Simulation summary

Within r2SCAN+rVV10, Cr3Fe3Ir2 (P-6m2) is found to have a V/N of 11.5 Å³ per atom.
In experiments on unstrained ZnS (4-layer polytype, P63mc), the volume is 19.81 Å³/atom (diffraction). Within DFT-LDA, 6H-zinc sulfide (-1.5% uniaxial strain along [0001]) is found to have a V/N of 18.3 Å³ per atom.
Within DFT (PBE), Ta2HfN3 (P-6m2) is found to have a N(E) within ~0.4 eV of EF of 0.366 states/eV per atom.
Within DFT-LDA, TaV2W3 (Cmmm) (+1.5% uniaxial strain along [100], other dimensions held) (remark: doubtful) is found to have a strain energy of 3.977 meV per atom.
HfNbO4 (P-4m2) (-0.75% uniaxial strain along [100]) was studied in r2SCAN meta-GGA, where its N(E) within ~0.2 eV of EF equals 0.665 states/eV per atom.
Within DFT (PBEsol), Co2Ni2Al3 (R-3m) (+1.2% biaxial strain in the (0001) plane) is found to have a lattice parameter a of 2.680 Å, a cell parameter along the c axis of 41.48 Å, a ρ of 6.107 g/cm3, a ⟨dNN⟩ of 2.454 Å, a longest Co–neighbour distance in the first coordination sphere of 2.680 Å and a strain perpendicular to the (0001) plane of -0.613 %.
ZrPtS4 (P2/m) (-1.5% biaxial strain in the (100) plane) was studied in PBE+rVV10L, where its hole effective mass mh* harmonically averaged over directions equals 0.534 m_0.
ordered In0.5Ga0.25Al0.25N (Cm) was studied in vdW-DF-cx, where its computed minimum direct band gap equals 0.965 eV.
W2ReO9 (Cmmm) (+1.5% uniaxial strain along [100]) was studied in DFT (PBE), where its V/N equals 14.0 Å³ per atom.
ordered Mg0.5Cd0.25Zn0.25O (R3m) was studied in WC, where its V/N equals 10.5 Å³ per atom.
Within DFT (PBEsol), Au2HgSiTe4 (I-42m) is found to have a shear modulus (VRH average) of 15.74 GPa, a Young's modulus (Voigt–Reuss–Hill average) of 43.11 GPa, an elastic tensor component C11 of 69.25 GPa, an elastic tensor component C12 of 47.56 GPa, an elastic tensor component C13 of 49.82 GPa and an elastic tensor component C33 of 62.53 GPa.
Pb2SnTiO6 (P4mm) (-3% biaxial strain in the (001) plane) was studied in PET-OMat-S (machine-learned potential), where its V/N equals 14.7 Å³ per atom.
Within DFT (PBEsol), Hf3Co4Ni2Si6 (Fmmm) is found to have a N(E) within ~0.4 eV of EF of 0.578 states/eV per atom and an energy per atom referenced to the F222 atomic arrangement of -9.074 meV per atom.
Within r2SCAN meta-GGA, ScH2 (Fm-3m) (on the lattice of LuH2) is found to have a N(E) within ~0.2 eV of EF of 0.261 states/eV per atom and an average vF of 5.301 10⁵ m/s.
Within HSE06@PBE, ordered InAl0.5Ga0.5MgO4 (Pm) (+3% uniaxial strain along [001]) is found to have a computed energy gap of 3.58 eV.
Ba3NAs (Pm-3m) was studied in r2SCAN meta-GGA (remark: doubtful: two programs disagree under PBEsol), where its V/N equals 31.7 Å³ per atom.